ZrHfSr₂O₆(100) surface (I4/m, #87), 5.7 Å thick film by DFT (PBEsol) → calculated minimum direct band gap 3.853 eV
Li2Ga2SeS3 (Cm) by DFT (PBEsol) → highest phonon frequency at q = 0 for the cell used in the calculation 488.6 cm-1, enthalpy of mixing ΔH_mix from the R3m end members LiGaS₂ and LiGaSe₂ 25.60 meV/atom
HgCsSb (P6₃/mmc, #194), Te atom occupying a Sb lattice site (TeSb), 1 of 8 replaced by MACE-MPA-0 (machine-learned potential) → energy of substitution -0.6 eV
NbTaSeSTe₂, nanosheet by DFT (PBE) → electron work function 5.1 eV
cesium tellurium chloride (Fm-3m, #225), Mo atom occupying a Te lattice site (MoTe), 1 of 4 replaced by DFT (PBE) → total spin magnetic moment of the cell 2 μB, highest spin magnetic moment among all atomic sites 1.565 μB
AlB2-type zirconium diboride(11-20) surface (P6/mmm, #191), 9.4 Å thick film by r2SCAN meta-GGA → electron work function 3.9 eV; vs experiment: ZrB2 (P6/mmm): work function 3.67 eV (extrapolated to 0 K; increases linearly with temperature, thermionic emission)
Bi₃SbS₃Te₃, neutral S-site vacancy (VS) (next to 5 Bi and 1 Sb) in a sheet, vs. pure elements, 20 atoms/cell by r2SCAN meta-GGA (remark: doubtful: it includes the strain energy of another functional's geometry) → ΔEf 1.9 eV
Janus SnSSe, nanosheet, 1L by HSE06@PBE → calculated band gap Eg 1.6 eV; vs experiment: SnSSe (alloy, P-3m1): band gap 1.59 eV (nanostructure, diffuse reflectance)
rosiaite (lead metaantimonate), neutral Pb self-interstitial (Pbᵢ), supercell size: 27 atoms by HSE06@PBE → calculated maximum gap around the Fermi energy 2.726 eV, calculated HOMO-LUMO energy gap ΔEHL 2.726 eV; vs experiment: undoped PbSb2O6 (P-31m): band gap 3.54 eV (powder, UV-vis diffuse reflectance)
Ga4PAs2Sb (Pmm2), neutral Sb-on-As antisite (site 2 of 2), 32-atom cell, from the pure elements by DFT (PBEsol) → ΔEf 0.5 eV
AlCu₂Co₂ (Imm2, #44) by rVV10 → magnetic moment per atom 0.5 μ_B/atom
indium antimonide(110) surface, 4.7 Å thick film by BLYP (remark: doubtful: it includes the strain energy of another functional's geometry) → γ_surf 0.2 J/m2
Al₂CS (P3m1, #156) by DFT (PBE) → GH 57.96 GPa, E_VRH 142.2 GPa, c11 216.2 GPa, c12 63.37 GPa, c13 26.88 GPa
SnSi (I-4m2), (100) surface, 8.0 Å film by RPBE → electron work function 4.0 eV
Sn₄S₅Se₃ (Pm, #6), nanosheet, 1L by LAK (remark: doubtful) → ionization potential (IP) 6.5 eV
GdTl3 (Pm-3m) by DFT (PBE) → magnetic moment per atom 1.8 μ_B/atom
Cu (Fm-3m) by WC → density of states within about 0.4 eV of the Fermi energy 0.330 states/eV per atom, Drude ħω_p (rms average over x, y and z) 8.865 eV, orientation-averaged ρλ product 6.763 10⁻¹⁶ Ω m²; vs experiment: plasma energy 8.8 eV (Drude fit to optical data)
MgSiSb2 (Pna21), (010) surface, 4.5 Å film by PBE+D3(BJ) → CBM depth below vacuum 4.0 eV
Ga3Al2As2Sb3 (Cm), neutral As vacancy, 30-atom cell, from the pure elements by DFT (PBE) (remark: doubtful: it includes the strain energy of another functional's geometry) → ΔEf 2.5 eV
Ni₃Fe₂ (Immm, #71) by DFT (PBE) → cell parameter a 2.519 Å, b lattice parameter 3.531 Å, c lattice constant 12.70 Å, mass density 8.462 g/cm³, average nearest-neighbour interatomic distance 2.498 Å, shortest nearest-neighbor distance 2.493 Å
rock-salt rubidium hydride(110) surface (Fm-3m, #225), 12.6 Å thick film by HSE06@PBE → calculated minimum direct band gap 3.545 eV; vs experiment: bulk RbH (Fm-3m): optical gap 4.91 eV (at an unstated temperature, by optical transmission)
sodium manganese dioxide (P-1, #2), neutral Mn-site vacancy (VMn), supercell size: 32 atoms by DFT (PBEsol) → avg. 1NN radial relaxation around the defect (+ outward, − inward) 0.192 Å, maximum atomic displacement in the host lattice 0.560 Å
NbSnS2Se2 (Pm), sheet, 1 layer by rev-vdW-DF2 (remark: doubtful) → electron work function 5.5 eV
Ag (R-3m), (11-20) surface, 7.1 Å film by MEAM (force field) → γ_surf 1.0 J/m2; vs experiment: Ag (Fm-3m): mean surface energy 1.13 J/m²